- NiO₃Sr₂ (space group Cmcm): r2SCAN meta-GGA largest atomic moment 1.42 μB, magnetisation 0.00 T, lead of parallel spins over the best other order -32 meV per magnetic atom
- Cd2Os2O7 (space group Fd-3m): r2SCAN meta-GGA largest atomic moment 1.07 μB, magnetisation 0.00 T, lead of parallel spins over the best other order -218 meV per magnetic atom [measured: ordered moment 0.59 μB (for Os, by neutron diffraction)]
- K2FeP2 (space group Ibam): r2SCAN meta-GGA largest atomic moment 2.43 μB, magnetisation 0.00 T, size of the spin polarisation at Fermi level 0.0 %, lead of parallel spins over the best other order -137 meV per magnetic atom
- Cr₂HN (space group P6₃/mmc): r2SCAN meta-GGA largest atomic moment 0.95 μB, magnetisation 0.00 T, size of the spin polarisation at Fermi level 0.0 %, lead of parallel spins over the best other order -23 meV per magnetic atom
- CoFe₃HfTa (space group R3m): r2SCAN meta-GGA largest atomic moment 2.43 μB, magnetisation 0.98 T, size of the spin polarisation at Fermi level 22 %, lead of parallel spins over the best other order 28.4 meV per magnetic atom
- Cl₉Pd₂Rb₅ (space group C2/m): r²SCAN+rVV10 largest atomic moment 0.91 μB, magnetisation 0.00 T, lead of parallel spins over the best other order -106 meV per magnetic atom
- Ag2Ga3Cl13 (space group Cm): r²SCAN+rVV10 largest atomic moment 0.38 μB, magnetisation 0.00 T, lead of parallel spins over the best other order -1.5 meV per magnetic atom
- MnCoSb2 (space group P-3m1): r2SCAN meta-GGA largest atomic moment 3.80 μB, magnetisation 0.67 T, size of the spin polarisation at Fermi level 41 %, lead of parallel spins over the best other order 51 meV per magnetic atom